Simulation summary

| compound | space group | experiment | method | remark | result |
|---|---|---|---|---|---|
| CeGaO3 | R-3c | - | HSE06 hybrid DFT | the magnetic order is undecided | maximum local moment m_max 0.94 μB; magnetization 0.00 T; energy by which FM order is favored over the best competing order 0.0 meV per magnetic atom |
| VMoAl3Si | C2 | - | r2SCAN meta-GGA | - | maximum local moment m_max 1.53 μB; magnetization 0.00 T; abs(P(EF)) 0.00 %; energy by which FM order is favored over the best competing order -102 meV per magnetic atom |
| tetragonal Gd4Bi2O9 | No. 87 | - | r2SCAN meta-GGA | the magnetic order is undecided | maximum local moment m_max 6.87 μB; magnetization 0.00 T; energy by which FM order is favored over the best competing order -2 meV per magnetic atom |
| monoclinic Zn4Fe2O7 | No. 11 | - | r²SCAN+U | - | maximum local moment m_max 3.71 μB; magnetization 0.00 T; energy by which FM order is favored over the best competing order -195 meV per magnetic atom |
| trigonal LiGdMg2Mo6O16 | No. 156 | - | r²SCANh | the magnetic order is undecided | maximum local moment m_max 6.87 μB; magnetization 0.27 T; energy by which FM order is favored over the best competing order 0.0 meV per magnetic atom |
| monoclinic MnPt4 | No. 12 | - | r2SCAN meta-GGA | - | maximum local moment m_max 4.21 μB; magnetization 0.36 T; abs(P(EF)) 11 %; energy by which FM order is favored over the best competing order -23 meV per magnetic atom |
| half-Heusler MnIrSb | F-43m | saturation moment per atom = 1.27 μB (C1_b half-Heusler) | r2SCAN meta-GGA | the magnetic order is undecided | maximum local moment m_max 3.80 μB; magnetization 0.70 T; abs(P(EF)) 17 %; energy by which FM order is favored over the best competing order 1 meV per magnetic atom |
| orthorhombic LiFeIr3Al | No. 38 | - | r2SCAN meta-GGA | - | maximum local moment m_max 3.21 μB; magnetization 0.00 T; abs(P(EF)) 0.00 %; energy by which FM order is favored over the best competing order -131 meV per magnetic atom |
| Sr7Cu16ZnO24 | P1 | - | r2SCAN meta-GGA | - | maximum local moment m_max 0.53 μB; magnetization 0.00 T |
| Heusler Ni2MnIn | - | ordered moment = 3.7 μB (for Mn, 15 K, XMCD), saturation moment per atom = 1.1 μB | r2SCAN meta-GGA | - | maximum local moment m_max 3.85 μB; magnetization 1.03 T; abs(P(EF)) 58 %; energy by which FM order is favored over the best competing order 31 meV per magnetic atom |
| monoclinic CoNi3Pd2 | No. 12 | - | r2SCAN meta-GGA | - | maximum local moment m_max 2.12 μB; magnetization 0.79 T; abs(P(EF)) 70 %; energy by which FM order is favored over the best competing order 36 meV per magnetic atom |
| HgMnWO6 | P312 | - | r²SCAN+U | - | maximum local moment m_max 2.62 μB; magnetization 0.32 T; energy by which FM order is favored over the best competing order 0.5 meV per magnetic atom |
| monoclinic Ag8Cd3MnGe4Te8Se8 | No. 5 | - | r²SCAN+rVV10 | the magnetic order is undecided | maximum local moment m_max 4.30 μB; magnetization 0.06 T; energy by which FM order is favored over the best competing order -8 meV per magnetic atom |
| triclinic TiV9O25 | No. 2 | - | HSE06 hybrid DFT | the magnetic order is undecided | maximum local moment m_max 0.75 μB; magnetization 0.02 T; energy by which FM order is favored over the best competing order 0.0 meV per magnetic atom |
| rhombohedral K2Ni7O14 | No. 148 | - | r²SCAN+U+rVV10 | - | maximum local moment m_max 1.62 μB; magnetization 0.00 T; energy by which FM order is favored over the best competing order -4 meV per magnetic atom |
| hexagonal CoTa3Se6 | No. 182 | - | r2SCAN meta-GGA | - | maximum local moment m_max 2.10 μB; magnetization 0.00 T; abs(P(EF)) 0.00 %; energy by which FM order is favored over the best competing order -10 meV per magnetic atom |